DFT results

PW91 predicts that SrFe2ZrO6 [R32] (remark: doubtful: it includes the strain energy of another functional's geometry) has a ΔH_f of -2.10 eV atom⁻¹.

GGA-PBEsol gives Ni4TiGeO8 [F-43m] an atomic volume of 10.0 A^3/atom.

r²SCAN predicts that Fe3Co2Ni [P4/mmm] has a cell parameter a of 2.858 Å, a unit cell dimension c of 8.382 Å, a D_calc of 8.346 g/cm^3, an average nearest-neighbor distance ⟨d_NN⟩ of 2.450 Å, a smallest first-neighbour distance of cobalt of 2.444 Å and a maximum first-shell bond length around cobalt of 2.858 Å.

LDA gives GaVGe2 [R3m] an atomic volume of 16.1 A^3/atom.

LDA gives NbSSe [R3m] a DOS within ~0.2 eV of E_F of 0.842 states/eV per atom and a Fermi velocity averaged over the Fermi surface of 2.550 10⁵ m/s.

In the lab, WSi2 (hexagonal, P6222) shows a band gap of 0.4 eV (film, from temperature dependence of resistivity, resistivity versus temperature). GGA-PBE predicts that tetragonal WSi2 [I4/mmm] (+1% biaxial strain in the (001) plane) has a calculated energy band gap of 0.00 eV.

GGA-PBEsol predicts that TaLi2 [Cmmm] has a DOS within ~0.2 eV of E_F of 0.533 states/eV per atom.

SevenNet-0 (machine-learned potential) predicts that MgIn2N2F2 [F-43m] has a G_H of 24.25 GPa, an isotropic Young's modulus in the Voigt–Reuss–Hill (VRH) scheme of 65.97 GPa, an elastic constant C11 of 99.44 GPa, an elastic constant C12 of 68.42 GPa, an elastic constant C44 of 32.72 GPa and a ν_VRH of 0.360.

GGA-PBEsol gives In2AlGaN4 [Cm] (-0.5% biaxial strain in the (100) plane) a cell parameter a of 12.26 Å, a b lattice parameter of 3.309 Å, a unit cell dimension c of 5.778 Å, a D_calc of 6.116 g/cm^3, an average nearest-neighbor distance ⟨d_NN⟩ of 1.970 Å and a smallest first-neighbour distance of gallium of 1.954 Å.

GGA-PBEsol predicts that PbSrSn2O6 [P4/mmm] has an atomic volume of 13.5 A^3/atom.

LDA predicts that CdGeO2 [Pnma] has a conduction-band effective mass of 0.76 m0.

GGA-PBE gives InGa2N3 [P63mc] ((0001) biaxial strain, ε = -1.5%) a conduction-band effective mass of 0.08 m0.

r²SCAN predicts that InAl2BP4 [P3m1] (+1.5% uniaxial strain along [0001], other dimensions held) has a calculated energy band gap of 0.40 eV.

r²SCAN predicts that Sr2HfTiO6 [P4/mmm] (12 GPa) (remark: doubtful) has a conduction-band effective mass of 0.67 m0.

GLLB-SC predicts that GeSi3C4 [P3m1] (+1.5% uniaxial strain along [0001]) has a hole effective mass (harmonic mean over directions) of 0.692 m0.

GGA-PBEsol predicts that ZrGeO4 [R-3m] has a conduction-band effective mass of 0.80 m0.

WC gives MnCoPtNi [Pmmm] ((100) biaxial strain, ε = -1.5%) a DOS within ~0.2 eV of E_F of 1.088 states/eV per atom, a Fermi velocity averaged over the Fermi surface of 2.605 10⁵ m/s, a DOS spin polarization near E_F of 33.40 % and a largest local magnetic moment (spin contribution) of 2.792 μ_B.

SevenNet-l3i5 (machine-learned potential) predicts that Ge4SnS3Te2 [I4mm] has an atomic volume of 25.1 A^3/atom.

GGA-PBEsol predicts that InAlPAs [Pmm2] (on the lattice of InGaPAs) has a bulk modulus K of 71 GPa.

GGA-PBEsol predicts that a two-dimensional structure of Hf4ZrSe10 has a conduction band minimum below the vacuum level of 5.09 eV.

Experimentally, VFe (Pm-3m) has a shear modulus of 65.6 GPa (ultrasonic pulse-echo). GGA-PBEsol predicts that VFe [Pm-3m] has a DOS within ~0.2 eV of E_F of 1.332 states/eV per atom, a Fermi velocity averaged over the Fermi surface of 2.833 10⁵ m/s, a DOS spin polarization near E_F of 61.00 %, a G_H of 61.83 GPa, an isotropic Young's modulus in the Voigt–Reuss–Hill (VRH) scheme of 170.2 GPa and an elastic constant C11 of 288.1 GPa.

PET-MAD-S 1.6 (machine-learned potential) predicts that Sc2TaVO8 [I-4] has an atomic volume of 10.7 A^3/atom.

PET-OMat-S (machine-learned potential) gives AgAl [R-3m] an atomic volume of 16.9 A^3/atom.

GGA-PBE predicts that SrHfO3 [Cmcm] (under uniaxial strain of -1% in the [100] direction) has a maximum first-shell bond length around oxygen of 2.091 Å and an average lateral strain of 0.183 %.

GGA-PBE predicts that cubic perovskite CaHfO3 [Pm-3m] has a conduction-band effective mass of 0.52 m0.

GGA-PBE predicts that Y6AlC2Pb [P4/mmm] has a density of states at the Fermi energy of 0.311 states/eV per atom.

rSCAN gives Ti2TaCu3 [P3m1] (at 15 GPa) a DOS within ~0.2 eV of E_F of 0.884 states/eV per atom.

WC gives ScNi6AsP3 [P-6m2] (-2.4% uniaxial strain along [0001]) a DOS within ~0.4 eV of E_F of 0.543 states/eV per atom, a strain energy of 3.748 meV/atom and a uniaxial stress (tension positive) of -3.845 GPa.

revPBE predicts that Rh3Cu3Sn2 [R-3m] has a DOS within ~0.2 eV of E_F of 0.642 states/eV per atom.

r²SCAN predicts that AlVO4 [P63mc] has a conduction-band effective mass of 3.14 m0.

MACE-MPA-0 (machine-learned potential) gives a sheet of Zr2HfSnTe8 (-1.6% biaxial strain in its plane) a strain energy of 3.442 meV/atom and an average in-plane stress σ_2D (+ tensile, − compressive) of -0.725 N/m.

GFN1-xTB (tight binding) predicts that SnGe7Si2 [R3m] has an elastic constant C33 of 124.9 GPa and an elastic constant C44 of 27.82 GPa.